According to DFT-r2SCAN, Ag1 As1 Cl6 Rb1 (#5) (remark: without LO-TO splitting) has a highest phonon wavenumber at q = 0 (without LO–TO splitting) of 300 cm^-1. According to MACE-MPA-0 (machine-learned potential), BaMgYWO6 (Cm) has a bulk modulus B of 121 GPa. At the DFT-r2SCAN level, CrSi2 (chromium disilicide) (#123) (remark: not the ground state) shows a magnetic moment per atom of 0.61 μB per atom. At the mBJ level, Cd1 Ga1 Sb1 Te1 (#160) (+0.75% (0001) biaxial strain) shows a calculated min. direct gap of 0.627 eV. According to r2SCAN+rVV10, Br5 Ca1 Cl1 Mn1 (#1) has a cell volume per atom of 29.1 Å^3/atom. At the DFT-r2SCAN level, Cs1 Dy1 S2 (#194) shows a cell volume per atom of 29.1 Å^3/atom. At the DFT-HSE06 level, Mo3 Pt2 Rh1 (#123) (at the lattice parameters of Ta3RhPt2) shows a DOS near E_F (about ±0.2 eV) of 0.663 states/eV per atom. According to evGW0@r2SCAN, KInW2O8 (potassium indium tungstate) (#164) has a calculated bandgap of 7.10 eV. At the DFT-HSE06 level, Al1 Ni1 O6 Pr2 (#148) (remark: doubtful: the run may have ended in a false, metastable or unconverged electronic or spin state) shows a calculated bandgap of 0.00 eV. According to DFT-r2SCAN, Na7 Nb1 O6 (#146) has a crystallographic density D_x of 3.207 g/cm³, an average nearest-neighbor distance of 2.151 angstrom, a lattice parameter along the a axis of 6.400 angstrom, a lattice constant c of 15.32 angstrom and a Nb-site bond length averaged over the 6 nearest neighbours of 2.040 angstrom. According to r2SCAN+D3(BJ), Br6 K1 Na1 Sr2 (#146) (remark: doubtful: it includes the strain energy of another functional's geometry) has a formation enthalpy of -2.36 eV per atom. According to DFT-r2SCAN, HgAlTlSnBr4 (Cm) has an orientationally averaged effective hole mass (harmonic average) of 0.445 m_e. According to optB88-vdW, TiRuPt (P63/mmc) has a calculated bandgap of 0.00 eV. According to DFT (LDA), Br3 Cl2 H3 I1 Li3 (#8) has a cell volume per atom of 20.3 Å^3/atom. At the DFT-HSE06 level, ZrSe2 (Pnma) shows a cell volume per atom of 20.7 Å^3/atom. According to PET-MAD-S 1.6 (machine-learned potential), Al3 Bi2 Ga3 P4 (#25) has a cell volume per atom of 23.7 Å^3/atom. According to DFT-HSE06, CuAl2-type Zr2Ni (uniaxial strain ε = +1.5% along [110]) has a lowest zone-center optical phonon frequency (negative if imaginary) of 122.9 cm^-1. According to DFT-r2SCAN, Br2 Cl1 In1 Sr1 (#11) (+2.4% (001) biaxial strain) (remark: without LO-TO splitting) has a highest phonon wavenumber at q = 0 (without LO–TO splitting) of 178 cm^-1. At the SevenNet-l3i5 (machine-learned potential) level, FeRh3Al2 (P4/mmm) (+1.5% uniaxial strain along [100]) (remark: without LO-TO splitting) shows a highest phonon wavenumber at q = 0 (without LO–TO splitting) of 375 cm^-1. According to DFT-PBEsol, NbRuC (P3m1) has a C13 of 173.3 GPa, a C33 of 374.4 GPa, a C44 of 56.06 GPa, a Drude plasma energy ħω_p averaged over directions of 5.109 eV, a free-carrier plasma energy in the ab plane of 4.645 eV and a ħω_p,c of 5.931 eV. According to DFT-PBEsol, BaRh3B2 (P6/mmm) (-2% biaxial strain in the (0001) plane) has a lowest zone-center optical phonon frequency (negative if imaginary) of 91.15 cm^-1. According to LAK, Bi1 Sn2 Sr1 (#123) (remark: doubtful) has a mean magnitude of the group velocity on the Fermi surface of 6.737 10⁵ m/s. According to DFT-r2SCAN, Al1 Li2 Pt1 (#216) has a crystallographic density D_x of 7.217 g/cm³, an average nearest-neighbor distance of 2.603 angstrom, a lattice parameter along the a axis of 6.011 angstrom and a Pt-site bond length averaged over the 8 nearest neighbours of 2.603 angstrom. As measured, it has a = 5.996 Å (diffraction). According to DFT-HSE06, AgCs2AlF6 (Fm-3m) has a calculated bandgap of 5.64 eV.